Task: estimate the r2SCAN+rVV10 result for the (100) SrUF6 surface in Fm-3m.
Answer: surface energy per unit area 0.28 J/m^2

Task: estimate the r2SCAN+rVV10 result for KLaSi(CN2)4 in P21212.
Answer: cell volume per atom 16.3 Å³/atom

Q: What does r2SCAN+rVV10 give for the (10-17) BaGdO2 surface in R-3m?
A: The workfunction is 2.46 eV.

Task: estimate the r2SCAN result for Pd4PbAs3 in Imm2.
Answer: compression modulus 118 GPa

Task: estimate the r2SCAN+rVV10 result for Ge2SiS6 in Ibam.
Answer: cell volume per atom 23.4 Å³/atom

Task: estimate the r2SCAN result for the (130) Zr3GaO surface in Cmcm (remark: on (130), next to Zr).
Answer: DFT-r2SCAN reaction barrier for H2 dissociation from the adsorbed molecular precursor 0.09 eV and transition-state (TS) energy for H2 splitting at the r2SCAN level -0.39 eV

Q: What does r2SCAN+rVV10 give for BiSb3Te3S3 in Cm?
A: The work function difference ΔΦ between the two faces of a free-standing layer is 0.43 eV.

Task: estimate the r2SCAN+rVV10 result for CaZnBi2 in P4/nmm.
Answer: cell volume per atom 27.1 Å³/atom

Q: What does r2SCAN+U+rVV10 give for trirutile NiTa2O6?
A: The shear modulus is 95 GPa and the Young modulus is 248 GPa.

Task: estimate the an optimally tuned hybrid result for LiCa4B3N6 in Im-3m.
Answer: theoretical band gap 4.09 eV

Task: estimate the r2SCAN+rVV10 result for SrCu2O2 in I41/amd.
Answer: net spin moment 0.00 Bohr magnetons per atom

Q: What does LDA give for interstitial O (O_i) in Pd5Al2Si in Pbam?
A: The interstitial oxygen binding energy is 1.48 eV, the ΔV_rel(O_i) is 9.9 Å^3 and the ΔM_tot of the cell on adding one O atom is 0.00 μ_B.

Task: estimate the r2SCAN result for HoTiO3Cl in C2/m.
Answer: compression modulus 104 GPa

Task: estimate the r2SCAN result for Sr3Ga2O6 in R-3c.
Answer: enthalpy of formation -2.61 eV/atom

Task: estimate the the study of a defect (r2SCAN, against HSE06's band edges) result for interstitial O (O_i) in Cu2Al2TeS3 in C2.
Answer: defect formation enthalpy at mid-gap EF under the growth conditions most favourable to the defect 2.41 eV and formation energy of the interstitial with the Fermi level at midgap, referenced to the pure element -2.09 eV

Task: estimate the r2SCAN+rVV10 result for Sr2Pd2Sb in C2/c.
Answer: enthalpy of formation -0.86 eV/atom

Task: estimate the r2SCAN result for Sr2CoN2 in I4/mmm.
Answer: density 4.70 g cm⁻³, decomposition energy ΔEd (compound minus competing phases) -3 meV per atom and cohesive energy Ec 4.26 eV/atom

Q: What does r2SCAN give for Sc3Co2Ge3 in Cmcm?
A: The shear modulus is 73 GPa and the Young modulus is 181 GPa.

Q: What does r2SCAN+rVV10 give for Na2MgSnTe4 in C2?
A: The cell volume per atom is 32.7 Å³/atom.

Q: What does RPBE give for the (105) surface of Cu3Au4 in I4/mmm?
A: The workfunction is 4.70 eV.

Q: What does r2SCAN+U+rVV10 give for AgCuF3 in P21/c?
A: The theoretical Eg^dir is 2.20 eV.

Task: estimate the r2SCAN+U+rVV10 result for Sr2CuO3 in Immm.
Answer: cell volume per atom 14.3 Å³/atom
Experiment gives Sr2CuO3 (Immm) a volume of 14.54 Å³/atom (diffraction).

Q: What does r2SCAN give for LuAlO3 in P63cm?
A: The cell volume per atom is 11.2 Å³/atom.

Task: estimate the r2SCAN result for Ra3Zn2Ga in C2/c.
Answer: cell volume per atom 37.2 Å³/atom

Task: estimate the HSE06 result for NbXe8I7F56 in I4.
Answer: theoretical band gap 4.71 eV

Q: What does r2SCAN give for BaAuIn2 in Cmcm?
A: The enthalpy of formation is -0.63 eV/atom.

Q: What does HSE06 give for La3BiO in Pm-3m?
A: The theoretical band gap is 0.00 eV.

Task: estimate the r2SCAN result for CdInPSe in R3m.
Answer: theoretical band gap 0.94 eV

Q: What does r2SCAN give for the (203) Zr6Co2N surface in C2/m?
A: The surface energy per unit area is 1.86 J/m^2.

Q: What does the study of doping limits (r2SCAN, against HSE06's band edges) give for CaFe2O4-type BaLa2O4?
A: The Fermi-level limit for hole doping, measured upward from the top of the valence band is 0.91 eV.

Q: What does r2SCAN+rVV10 give for Pd5GeSb in P63?
A: The compression modulus is 156 GPa.

Task: estimate the PBEsol result for Cu72AgSi23 in P-6m2.
Answer: net spin moment 0.00 Bohr magnetons per atom